Computed values

According to DFT (r2SCAN), ZrGeSb in Pnma has a hyperbolic window width ΔE of 0.00 eV, a chroma C* of 5, a L* value of 74, an a* of -1, a CIELAB b* of -5 and a minimum plasma energy over polarizations of 2.13 eV.

According to HSE06+D3, Bi2LaTe2I5 in No. 12 has a calculated smallest direct gap of 1.45 eV, a volumetric mass density of 6.53 g/cm3 and a decomposition energy (negative if stable) of 59 meV atom⁻¹.

According to DFT (r2SCAN), Sr6Mg2CO16B4 in No. 203 has a magnetization M of 0.00 μ_B/atom.

According to hybrid DFT (HSE06), β-Na3SbS4 has a calculated smallest direct gap of 3.10 eV.

At the DFT (PBEsol) level, SnSbTe in No. 164 shows a formation energy per atom of -0.15 eV/atom.

At the hybrid DFT (HSE06) level, TaLaO4 in No. 36 shows a calculated smallest direct gap of 5.19 eV, a volumetric mass density of 7.76 g/cm3 and a decomposition energy (negative if stable) of 7 meV atom⁻¹.

According to r2SCAN+rVV10, Rb2Te2 in No. 189 (gap: HSE06, wavelength: 500, thickness: 500) has a calculated E_P at the smallest direct gap of 0.05 eV.

According to rev-vdW-DF2, BeIBr in No. 26 has a formation energy per atom of -0.74 eV/atom.

According to r2SCAN+rVV10, Nb2ZnS4 in No. 26 has a formation energy per atom of -1.14 eV/atom.

At the r2SCAN with spin-orbit coupling level, SrMgBi2 in I4/mmm shows an E_inv (r2SCAN, negative for inverted bands) of 0.47 eV.

According to DFT (r2SCAN), Li6TlSb in R-3m has a volumetric mass density of 4.28 g/cm3, an E_coh of 2.23 eV/atom and a DOS(E_F) of 0.264 per eV per atom.

At the DFT (r2SCAN) level, KBH4 in R3m (no spin) shows a K_0 of 12 GPa.

At the r2SCAN, of the electrons alone level, KCu2GaS3 in Ama2 shows a refraction index of 2.654 and a n_max − n_min of 0.114.

According to DFT (r2SCAN), Hf2Nb3 in I4/mmm has a magnetization M of 0.00 μ_B/atom.

At the hybrid DFT (HSE06) level, Tl2MgC2O6 in No. 166 shows a calculated bandgap energy of 4.68 eV.

At the r2SCAN, from the Fermi surface level, AgO in No. 131 shows a mean intraband plasma frequency of 3.34 eV.

At the Boltzmann equation in PET-MAD (on a structure that the potential relaxed and DFT didn't) level, m-ZrO2 (temperature: 600) shows an average lattice thermal conductivity at 600 K from the Boltzmann transport equation with a machine-learned potential of 5.10 W/mK, a phonon thermal conductivity in the direction of highest conductivity at 600 K from Boltzmann transport calculations with an ML potential of 5.70 W/mK, a lattice thermal conductivity along the least conductive direction at 600 K (BTE, machine-learned potential) of 4.40 W/mK, a max/min LTC anisotropy at 600 K (MLIP-BTE) of 1.29, a κ_L,avg (600 K, isotopically pure, BTE, MLIP) of 5.20 W/mK and a mean ratio of phonon linewidth to phonon frequency at 600 K from the Boltzmann equation with MLIP force constants of 3.7 %.

At the r2SCAN+rVV10 level, Rb2TeSe2 in No. 36 shows a m_h* along the heaviest direction of 2.03 mₑ, a splitting between the top two valence bands at the VBM of 0.55 eV, a smallest vertical gap to the next band up among states near the conduction band edge of 0.31 eV and a closest approach in energy of the top valence band to the next lower band around the VBM of 0.27 eV.

At the r2SCAN+D4, averaged at 300 K level, FeOCl-type TiNBr shows a mean hole effective mass m_h* of 0.40 mₑ.

At the DFT (r2SCAN) level, NbBiBa2O6 in No. 148 shows a magnetization M of 0.00 μ_B/atom.

According to G0W0 with spin-orbit coupling, ordered PbZr0.5Ti0.5O3 in No. 99 has a calculated bandgap energy of 3.63 eV.

At the r2SCAN+rVV10, from the Fermi surface level, Sr2BaGe2N2 in No. 11 shows a mean intraband plasma frequency of 2.19 eV.

As measured, Sc2SrS4 (Pnma) has a volume of 21.44 Å³/atom (diffraction). At the DFT (r2SCAN) level, Sc2SrS4 in No. 10 shows a cell volume per atom of 24.1 Å3/atom.

At the r2SCAN+rVV10 level, MgLa3Cl3 in No. 221 shows a magnetization M of 0.00 μ_B/atom.

According to r2SCAN+rVV10, monoclinic Cd3TeO6 has an electron density-of-states effective mass of 0.21 mₑ, a m*_e along the lightest axis of 0.21 mₑ, an electron effective mass in the heaviest direction of 0.22 mₑ, a splitting between the lowest and next conduction bands at the conduction band minimum of 3.34 eV, a m*_DOS,h of 5.36 mₑ and a minimum eigenvalue of the hole effective-mass tensor of 2.77 mₑ.

According to hybrid DFT (HSE06), Zn4SbBr5 in No. 25 has a calculated bandgap energy of 1.21 eV.

According to hybrid DFT (HSE06), ZnC2PH6Cl in No. 14 has a calculated smallest direct gap of 4.30 eV.

According to hybrid DFT (HSE06), Zr2CeO6 in No. 71 has a calculated bandgap energy of 3.76 eV.

According to DFT (r2SCAN), SnBa3H2 in No. 63 (gap: G0W0, wavelength: 1064, thickness: 500) has a calculated E_P at the smallest direct gap of 0.86 eV.

At the DFT (r2SCAN) level, CuZr2Sb3 in No. 115 shows an average interband ε_2 from 800 to 2500 nm of 24.9, a mean absorption cross section per unit volume of a small sphere in water at wavelengths from 700 to 1350 nm of 5.6 μm² per μm³ and a mean absorption cross section per unit volume of a small sphere in water at wavelengths from 400 to 700 nm of 12.6 μm² per μm³.

According to DFT (r2SCAN), AlLiF4 in No. 66 has a formation energy per atom of -3.64 eV/atom.

According to r2SCAN+rVV10, Bi2S2AtI in No. 25 has a volumetric mass density of 6.30 g/cm3 and a decomposition energy (negative if stable) of 42 meV atom⁻¹.